First-principles data

Calculations on CdGaI3 (P-31m) with r2SCAN+rVV10 yield a computed electronic band gap of 1.4 eV. With DD-RSH-CAM with spin-orbit coupling, we obtain for Hg2GeO4 (Fddd) a computed electronic band gap of 3.1 eV. Calculations on B2 K1 O6 Ta1 (R-3, rhombohedral) with DFT-HSE06 yield a computed electronic band gap of 5.2 eV. Calculations on BaLu11Ir12 (P4/mmm) with DFT-r2SCAN yield a computed electronic band gap of 0.0 eV. Calculations on O7 Po2 S1 (Pmn2_1, orthorhombic) with DFT-HSE06 yield a computed electronic band gap of 4.5 eV. Calculations on As4 Cl1 Na1 O6 (P6/mmm, hexagonal) with DFT-HSE06 yield a computed electronic band gap of 4.5 eV. Calculations on Li3OCl (P4/nmm) with DFT-HSE06 yield a computed electronic band gap of 6.2 eV. With GW (G0W0@r2SCAN), we obtain for Ca9 O11 Sr2 (P-1, triclinic) a computed electronic band gap of 6.3 eV. Calculations on Ir1 Mg1 P1 (Pnma, orthorhombic) with DFT-r2SCAN yield a computed electronic band gap of 0.0 eV. Calculations on Ac1 In1 O3 (Pnma, orthorhombic) with DFT-HSE06 yield a computed electronic band gap of 3.9 eV. In experiments on Cs2NaBiCl6 (Fm-3m), the optical gap is 3.1 eV (powder, diffuse reflectance). Calculations on cesium sodium bismuth chloride (P-3m1, trigonal) with G0W0 with spin-orbit coupling yield a computed electronic band gap of 5.0 eV. With r2SCAN+rVV10, we obtain for Ti4Bi2H (I4/mmm) a computed electronic band gap of 0.0 eV. Calculations on TaVO5 (P4/nmm) with DFT-PBEsol yield a computed electronic band gap of 1.8 eV. Calculations on Bi1 F4 K1 (I4_1/amd, tetragonal) with DFT-r2SCAN yield a computed electronic band gap of 5.1 eV. Calculations on RbNaMg2H6 (Fm-3m) with DFT-r2SCAN yield a computed electronic band gap of 3.2 eV. When AgAlS2 (I-42d) is measured, the band gap is 3.19 eV (single crystal, 300 K, thermoreflectance). With DFT-HSE06, we obtain for chalcopyrite silver aluminium sulfide a computed electronic band gap of 3.2 eV. With DFT-HSE06, we obtain for Be1 Ca1 Ge1 (P4/nmm, tetragonal) a computed electronic band gap of 0.0 eV. In the lab, Cs2ZrBr6 (Fm-3m) shows an optical gap of 3.76 eV (nanostructure, UV-visible absorption onset). With DFT-HSE06, we obtain for vacancy-ordered double perovskite cesium zirconium bromide a computed electronic band gap of 3.8 eV. Calculations on rubidium hydroxide (Cmc2_1, orthorhombic) with DFT-HSE06 yield a computed electronic band gap of 5.3 eV. With HSE06+D3, we obtain for defect chalcopyrite ZnGa2S4 (I-4) a computed electronic band gap of 3.7 eV. Calculations on Ca1 Ga2 O5 Zn1 (Cmcm, orthorhombic) with DFT-r2SCAN yield a computed electronic band gap of 3.2 eV. With DFT-HSE06, we obtain for matlockite-type barium hydride chloride a computed electronic band gap of 4.5 eV. With r2SCAN+rVV10, we obtain for Bi1 Li1 S2 (I4_1/amd, tetragonal) a computed electronic band gap of 0.9 eV. Experiment gives UAl3 (Pm-3m) a band gap of 0 eV (a metal, no gap). With DFT-r2SCAN, we obtain for L12 uranium trialuminide a computed electronic band gap of 0.0 eV. Calculations on Cu1 Li1 O2 (C2/m, monoclinic) with r2SCAN+rVV10 yield a computed electronic band gap of 0.7 eV. Calculations on RhPt4SnP (P4/mmm) with DFT-r2SCAN yield a computed electronic band gap of 0.0 eV. With DFT-r2SCAN, we obtain for Fe2 La3 Se1 Si2 (I4/mmm, tetragonal) a computed electronic band gap of 0.0 eV. Calculations on Se4 Si1 Sr2 (P2_1, monoclinic) with DFT-HSE06 yield a computed electronic band gap of 3.3 eV. With DFT-HSE06, we obtain for As1 O4 Sb1 (P2_1/m, monoclinic) a computed electronic band gap of 4.7 eV. Calculations on GaAlAsI (Cmcm) with r2SCAN+rVV10 yield a computed electronic band gap of 0.0 eV. Calculations on Ge1 Hg1 Mg1 S4 (I-4, tetragonal) with DFT-r2SCAN yield a computed electronic band gap of 2.0 eV. Calculations on B2 Mo3 S9 (P-62m, hexagonal) with DFT-HSE06 yield a computed electronic band gap of 1.7 eV.